Simulation summary

| Crystal | Space group | System | experimental value | Functional | Remark | Result |
|---|---|---|---|---|---|---|
| tetragonal InAgSi$_2$O$_6$ | #121 | at a pressure of 12 GPa | - | WC | - | calculated band gap 0.29 eV |
| monoclinic HfTi$_2$V$_3$N$_6$ | #12 | - | - | r²SCAN | - | density of states within about 0.4 eV of the Fermi level 0.550 states/eV per atom |
| MgVGeO5 | P-1 | - | - | PBE+U | - | largest spin moment on one atom 1.030 μB |
| KZnAs | P63mc | - | - | PBEsol | - | density 3.474 g/cm³; mean distance to the nearest neighbour 2.712 Å; lattice constant a 4.206 Å; lattice constant c 11.19 Å; mean distance from the Zn site to its 3 nearest neighbours 2.435 Å |
| Al3Ga3N4Sb2 | P3m1 | - | - | rVV10 | - | formation energy -0.38 eV/atom |
| CdZn5Se6 | P3m1 | - | - | PBEsol | doubtful | mean electronic relative permittivity 7.545; long-wavelength refractive index (mean over directions) 2.747 |
| tetragonal ScYN$_2$ | #123 | - | - | PBEsol0 | - | calculated band gap 1.63 eV |
| Ge2VSbTe5 | P3m1 | - | - | r2SCAN+rVV10 | doubtful: it includes the strain energy of another functional's geometry | formation energy -0.16 eV/atom |
| matlockite (PbFCl) | - | -1% (100) biaxial strain | - | PET-OMAD-S (machine-learned potential) | - | energy relative to the unstrained cell 0.909 meV/atom; mean in-plane stress, positive in tension -0.760 GPa |
| monoclinic Sn$_9$Si$_7$ | #6 | - | - | PET-MAD-S 1.6 (machine-learned potential) | without LO-TO splitting | highest zone-center phonon 438 cm-1 |
| L10 CoNi | - | at a pressure of 15 GPa | - | SevenNet-0 (machine-learned potential) | - | volume 10.0 Å³/atom |
| rhombohedral Bi$_2$Te$_3$ | - | - | formation enthalpy -79.21 kJ/mol (powder, 298 K, EMF of concentration cells) | LAK | doubtful: it includes the strain energy of another functional's geometry | formation energy 0.14 eV/atom |
| hexagonal Pd$_2$Cd | #194 | - | - | PET-MAD-S 1.6 (machine-learned potential) | - | formation energy -0.23 eV/atom |
| cubic SnO$_2$ | #227 | - | SnO2 (rutile, P42/mnm): band gap 3.54 eV (298 K, direct) | r²SCAN | doubtful | calculated smallest direct gap 2.402 eV |
| orthorhombic TaSbO$_5$ | #63 | - | - | CHGNet 0.3.0 (machine-learned potential) | - | lowest optical phonon at the zone centre (negative if imaginary) 44.29 cm⁻¹ |
| cubic elpasolite Cs$_2$NaYF$_6$ | - | - | - | r²SCAN | - | volume 18.4 Å³/atom |
| LiPbAs | P42/mmc | - | - | PBEsol | - | density 5.878 g/cm³; mean distance to the nearest neighbour 2.616 Å; lattice constant a 4.865 Å; lattice constant c 6.901 Å; mean distance from the As site to its 2 nearest neighbours 2.433 Å |
| monoclinic GeSiO$_4$ | #5 | +1.5% strain along [100], no Poisson relaxation | - | PBE | doubtful | hole mass (harmonic mean over directions) 4.563 m_e |
| trigonal Sr$_4$AlGa$_3$Si$_4$H$_4$ | #156 | - | - | r²SCAN | doubtful: it includes the strain energy of another functional's geometry | formation energy -0.51 eV/atom |
| monoclinic MgVAsO$_6$ | #8 | - | - | vdW-DF | - | volume 13.3 Å³/atom |
| monoclinic Sn$_3$Ge$_5$Se$_7$Te | #6 | sheared by +5.4% between the [100] and [010] axes | - | rev-vdW-DF2 | doubtful | electron effective mass 0.18 m_e |
| InVP2Br2 | P-6m2 | +0.5% biaxial strain in the (0001) plane | - | PBE+D3(BJ) | - | density of states within about 0.2 eV of the Fermi level 0.585 states/eV per atom; energy relative to the unstrained cell 0.383 meV/atom; mean in-plane stress, positive in tension 0.612 GPa |
| Ga2PSb | P-4m2 | +1% biaxial strain in the (001) plane | - | PET-MAD-S 1.6 (machine-learned potential) | - | energy relative to the unstrained cell 1.500 meV/atom; mean in-plane stress, positive in tension 0.976 GPa |
| LiZnP | F-43m | +0.75% uniaxial strain along [110] | unstrained LiZnP (F-43m): highest zone-centre phonon 363 cm⁻¹ (Raman scattering) | PBEsol | without LO-TO splitting | highest zone-center phonon 379 cm-1 |
| PtAs2 | C2/c | on the lattice of NiAs2 | - | LDA | - | lowest optical phonon at the zone centre (negative if imaginary) 41.90 cm⁻¹ |
| antifluorite K$_2$Te | - | - | - | PET-MAD-S 1.6 (machine-learned potential) | - | bulk modulus 14 GPa |
| tetragonal Ba$_3$HfZr$_2$O$_9$ | #123 | - | - | SevenNet-0+D3(BJ) (machine-learned potential) | - | shear modulus (Hill average) 94.27 GPa; Young's modulus (Hill average) 236.8 GPa; Poisson's ratio (Hill average) 0.256; longitudinal speed of sound in a polycrystal 6.511 km/s; transverse speed of sound in a polycrystal 3.729 km/s; elastic Debye temperature 500.4 K |
| gray As | R-3m | +2.4% uniaxial strain along [1-100] | - | PBE+D3(BJ) | - | energy relative to the unstrained cell 4.206 meV/atom; uniaxial stress, positive in tension 2.542 GPa |
| rhombohedral Co$_3$NiSi$_4$ | #146 | - | - | LDA | - | density of states within about 0.2 eV of the Fermi level 0.387 states/eV per atom |
| orthorhombic TaIrV | #62 | - | - | PBEsol | - | formation energy -0.22 eV/atom |
| trigonal SnSi$_5$C$_6$ | #156 | +1% strain applied along the [0001] axis | - | HSE06@PBE | - | calculated band gap 1.75 eV |
| monoclinic Hf$_3$PtSi$_4$ | #6 | - | - | PBEsol | - | volume 16.4 Å³/atom |